Calculated properties

Formula & Symmetry & System & Functional & Remark & Result & measured \\
\hline
Cd2MgZnTe4 & I-4 & - & revPBE+D3(BJ) & - & hole mass (harmonic mean over directions) 0.238 m_e; energy of mixing from CdZnTe2 and CdMgTe2 in the I-42d structure 4.153 meV/atom & - \\
hexagonal Se4TaW & No. 187 & neutral Ta vacancy, 24-atom host supercell & rev-vdW-DF2 & - & density of states within about 0.4 eV of the Fermi level 0.271 states/eV per atom & - \\
tetragonal Ge2Ni2Y & No. 139 & neutral H interstitial, 25-atom host supercell & PBE & - & largest shift of a host atom 0.165 Å & - \\
zirconium sulfocarbide MAX phase & - & neutral Zr antisite on the C site, 32-atom cell, chemical potentials of the pure elements & PET-OMAD-S (machine-learned potential) & - & defect formation energy 9.03 eV & - \\
Ti3InO6 & R3 & - & PBEsol & - & density 5.380 g/cm³; mean distance to the nearest neighbour 1.999 Å; lattice constant a 5.195 Å; lattice constant c 14.04 Å; mean distance from In to its 6 nearest neighbours 2.219 Å; mean distance from Ti to its 6 nearest neighbours 2.044 Å & - \\
cubic Pb3Se4Sn & No. 221 & - & PBE & - & highest zone-centre vibration of the computed cell 84.82 cm⁻¹ & - \\
cadmium(II) selenide (CdSe) & - & (110) slab, approx. thickness 8 Å, S instead of the outermost Se & PBE & - & calculated smallest direct gap 0.368 eV & - \\
hexagonal AlInO3 (10-10) surface & No. 194 & 5.6-Å-thick slab & PBEsol & - & mean distance to the nearest neighbour 1.894 Å; distance between the film's outermost nuclei 4.648 Å; shortest distance between two atoms 1.744 Å & - \\
V10B4PbSi & I422 & - & PET-OMAD-S (machine-learned potential) & - & transverse speed of sound in a polycrystal 4.372 km/s; elastic Debye temperature 634.9 K & - \\
trigonal SSeW & No. 156 & - & HSEsol & - & calculated widest gap near the Fermi level 0.859 eV; calculated gap between filled and empty levels 0.859 eV & SSeW (P3m1): optical gap = 1.84 eV (film, 1 layer, photoluminescence band centre) \\
CsCl-type iron monoaluminide (110) surface & - & 8.1-Å-thick slab & PBE+rVV10L & - & density of states within about 0.2 eV of the Fermi level 0.938 states/eV per atom; spin polarisation near the Fermi level -57.76 %; largest spin moment on one atom 2.098 μB & - \\
monoclinic Al2As5Ga4Sb & No. 8 & - & r2SCAN & - & mean electron mass 0.07 m_e & - \\
hexagonal hafnium monosilicide (HfSi) & No. 194 & (11-20) surface plane, 5.6-Å-thick slab & PBEsol & doubtful: it includes the strain energy of another functional's geometry & surface energy 1.95 J/m2 & - \\
cubic LiS4Ti2 & No. 227 & neutral S antisite on the Li site, 28-atom cell, chemical potentials of the pure elements & PBE & doubtful: it includes the strain energy of another functional's geometry & defect formation energy 3.82 eV & - \\
HfZrSn2S4Se4 & C2/m & - & LDA & doubtful: it includes the strain energy of another functional's geometry & energy of formation -0.88 eV/atom & - \\
rutile cobalt difluoride (100) surface & - & 11.5-Å-thick slab & PBEsol & - & largest spin moment on one atom 2.531 μB & - \\